Calculated properties

1. wurtzite lithium bromide [P6₃mc], at 3 GPa: optB88-vdW calculated energy band gap 5.35 eV [measured: LiBr (Fm-3m) at ambient pressure: band gap = 7.6 eV]
2. Hf2Co3Si [P63/mmc]: PBEsol+SOC calculated energy band gap 0.00 eV
3. titanium triselenide [Cmcm]: HSE06+D3(BJ) (remark: doubtful) calculated energy band gap 0.39 eV
4. ordered TiTaTe₀.₂₅Se₀.₇₅ [I4mm], on the lattice of Hf4Ta4TeSe3: r2SCAN+rVV10+SOC calculated energy band gap 0.00 eV
5. B2 lead(II) selenide, at 6 GPa: DFT-HSE06 calculated energy band gap 0.00 eV [measured: PbSe (phase not stated) at ambient pressure: band gap = 0.27 eV (300 K, at L point)]
6. AlIn₅As₄Sb₂ [Pmm2], +5.4% shear strain between [010] and [100]: M11 calculated energy band gap 4.33 eV
7. MnCrV₄ [P4/mmm], +1.2% biaxial strain in the (100) plane: DFT (LDA) calculated energy band gap 0.00 eV
8. GaAuF₅ [P4/n]: HSE06+D3(BJ) (remark: doubtful: a missing or small moment may come from starting with too little spin, or none) calculated energy band gap 0.00 eV
9. thortveitite-type zinc pyrovanadate, +1.8% shear strain between [010] and [100]: DFT-HSE06 calculated energy band gap 3.90 eV
10. Ag5GaAs [P4/mmm]: DFT-HSE06 calculated energy band gap 0.00 eV
11. Al₂Ni₃PdTi₂ [P3m1], +2% uniaxial strain along [1-100]: DFT-HSE06 calculated energy band gap 0.00 eV
12. ordered Y₂Hf₁.₅Zr₁.₅O₉ [Cm]: GW (G₀W₀@r2SCAN) calculated energy band gap 4.48 eV
13. ordered NbReS₂.₅Te₁.₅ [P3m1], +1% biaxial strain in the (0001) plane: DFT (LDA) calculated energy band gap 0.00 eV
14. Hf₃In₂N₄ [P3̄m1]: DFT-HSE06 calculated energy band gap 0.00 eV
15. Ti3Ga5 [Pmmm]: DFT-r2SCAN calculated energy band gap 0.00 eV
16. BiSbS₄ [P1̄]: B1WC calculated energy band gap 1.56 eV